DFT results

When IrAg2CuAl4 (P3m1) is calculated with TM, the electronic DOS in a window of about ±0.4 eV centered on the Fermi energy is 0.250 states/eV per atom. We ran DFT-PBEsol on the (010) surface of WIrRh (P21/m) (6.5 Å film) and found that its work function is 5.10 eV. When a (11$\bar{2}$0)-oriented Zr$_2$Pd$_3$NiAl$_2$ surface (P3m1, #156) (film 10.5 angstroms in thickness) is calculated with HISS, the electronic DOS in a window of about ±0.2 eV centered on the Fermi energy is 0.426 states/eV per atom. We ran HSE12s on a (100)-oriented Sr$_3$Al$_2$Sn$_2$ surface (Immm, #71) (film 11.1 angstroms in thickness) and found that its work function is 3.63 eV. When a substitutional sulfur impurity at the phosphorus site (S$_\text{P}$) in Cd$_3$PCl$_3$ (Pm, #6) (substitution level 1/4) is calculated with DFT (r2SCAN), the ΔE$_{sub}$ is 0.02 eV. We ran PET-OMAD-S (machine-learned potential) on ScPt2Zn (P4/mmm) and found that its B$_0$ is 158 GPa. We ran TM on a (100)-oriented CsMgBi surface (P4/nmm, #129) (film 7.5 angstroms in thickness) and found that its IP is 3.24 eV. We ran hybrid DFT (HSE06) on the (010) surface of In3Al2P5 (Cm) (4.0 Å film) and found that its theoretical E$_g$^dir is 2.855 eV. When In3Al2P5 (alloy, P63mc) is measured, the band gap is 2.23 eV (nanostructure, 300 K, photoluminescence).